First-principles data

Compound; Space group; Functional; Volume [Å³/atom]; experimental value
Ti2AlN; #194; PBEsol; 12.9; -
β-Ag2Te; #14; PET-MAD-S 1.6 (machine-learned potential); 23.1; volume 22.61 Å³/atom (diffraction)